Calculated properties

PBEsol predicts that ordered Ba0.5Sr0.5ZrO3 (space group P4/mmm, #123) (remark: doubtful) has a directionally averaged hole effective mass (harmonic mean) of 1.233 m₀. PBEsol predicts that HfZr2SiC4 (space group P3m1, #156) (under 10 GPa pressure) has a directionally averaged hole effective mass (harmonic mean) of 1.137 m₀. PBEsol gives spinel tricobalt tetraselenide a volume per atom of 16.2 A^3/atom. Experiment gives Co3Se4 (C2/m) a volume of 16.40 Å³/atom (diffraction). LDA predicts that Ru4Co2PtNi (space group Amm2, #38) (remark: doubtful: it includes the strain energy of another functional's geometry) has an E_f of 0.14 eV per atom. TASK gives Pb3Cd2Te5 (space group R-3m, #166) a computed band gap of 0.66 eV. PBEsol gives MgLa3N (space group Pmmm, #47) an E_f of -0.60 eV per atom. rev-vdW-DF2 gives Hf3SSe3Te2 (space group P3m1) a N(E) within ~0.2 eV of EF of 0.245 states/eV per atom. HSE12 gives NbAlCo (space group P63/mmc) (remark: doubtful: a missing or small moment may come from starting with too little spin, or none) a N(E) within ~0.2 eV of EF of 0.314 states/eV per atom. CHGNet 0.3.0 (machine-learned potential) gives CoCrF6 (space group R-3, #148) a volume per atom of 12.5 A^3/atom. r2SCAN predicts that Cu2HgSiS2TeSe (space group P1, #1) (under biaxial strain of -1.5% in the (001) plane) has a conduction-band effective mass of 0.12 m₀. HLE17 predicts that ilmenite NiTiO3 (space group R-3) (at 4 GPa) (remark: doubtful) has a conduction-band effective mass of 2.85 m₀. HSE06 gives VNi (space group P4/mmm, #123) (remark: without LO-TO splitting) an ω_max(Γ) of 289 1/cm. LDA predicts that Cu2HfZr2S8 (space group C2/m, #12) has a volume per atom of 18.9 A^3/atom. LDA gives zincblende mercury sulfide (uniaxially strained by -1.2% along [111]) a volume per atom of 24.2 A^3/atom. In experiments on unstrained HgS (F-43m), the volume is 25.05 Å³/atom (diffraction). rev-vdW-DF2 gives PdO2F2 (space group P-1, #2) an E_f of -0.87 eV per atom. r²SCAN+D3(BJ) gives C6H8N10O10 (space group P-1, #2) (under 6 GPa pressure) a computed band gap of 2.30 eV. rVV10 gives C3H12AlN (space group R3m) (+2.4% biaxial strain in the (11-20) plane) a conduction-band effective mass of 1.61 m₀. PET-MAD-S 1.6 (machine-learned potential) predicts that C15 NbCo2 (space group Fd-3m) has a volume per atom of 12.4 A^3/atom. Measurements on it find a volume of 12.95 Å³/atom (diffraction). PBEsol+D3(BJ) predicts that In3Ga5N7Sb (space group Pm, #6) (remark: doubtful: it includes the strain energy of another functional's geometry) has an E_f of -0.16 eV per atom. PET-OMat-S+D3(BJ) (machine-learned potential) gives TiSn4S8Se2 (space group C2/m) a volume per atom of 22.6 A^3/atom. HSE06+D3 gives C5H5FBrN (space group P21/m) (at 6 GPa) a computed band gap of 3.26 eV. SCAN+rVV10 gives Zr3GeO8 (space group I-42m) (+0.8% uniaxial strain along [001]) a computed band gap of 4.62 eV. r2SCAN gives PdFe2Te4 (space group C2/m, #12) (remark: doubtful) a volume per atom of 22.9 A^3/atom. PBEsol+DMFT predicts that NbCrMo2C2N2 (space group P-3m1, #164) (uniaxially strained by -1.5% along [11-20]) has a largest local d moment surviving at long times in the paramagnet of 0.109 Bohr magnetons, a highest instantaneous on-site magnetic moment of the d electrons of 1.903 Bohr magnetons and a quasiparticle mass renormalisation of 1.153. GW (G₀W₀@r²SCAN) gives ordered Cd0.125Hg0.375Zn0.5Se (space group P3m1, #156) a computed band gap of 0.52 eV. PBEsol+DMFT gives Co2Pt4AuCu (space group P4mm) (+1.5% biaxial strain in the (110) plane) a computed band gap of 0.00 eV. TPSS gives InBP2 (space group P3m1) (remark: doubtful: it includes the strain energy of another functional's geometry) an E_f of 0.18 eV per atom. PET-OMat-S (machine-learned potential) gives V3PdCu (space group I4mm, #107) (biaxially strained by +3% in the (001) plane, cell otherwise fixed) an energy relative to the unstrained structure of 27.53 meV per atom and a mean in-plane stress σ∥ (positive = tensile) of 10.26 GPa. HSE06@PBE predicts that K2MgC2O6 (space group R-3m, #166) has a computed minimum vertical band gap of 6.238 eV. r2SCAN gives ThCr2Si2-type BaRh2As2 (uniaxially strained by +1% along [001]) a volume per atom of 21.5 A^3/atom. PBEsol+DMFT predicts that Zr3Ru3Si2Ge (space group P-62m, #189) (ordering with P-62m symmetry, 50% of pairs unlike) has a largest local d moment surviving at long times in the paramagnet of 0.101 Bohr magnetons, a highest instantaneous on-site magnetic moment of the d electrons of 1.490 Bohr magnetons and a quasiparticle mass renormalisation of 1.086. r2SCAN predicts that Ca2CoWO6 (space group Fm-3m, #225) has a N(E) within ~0.2 eV of EF of 0.420 states/eV per atom, a spin polarization ratio near the Fermi energy of -100 % and a maximum atom-resolved spin moment of 2.717 Bohr magnetons.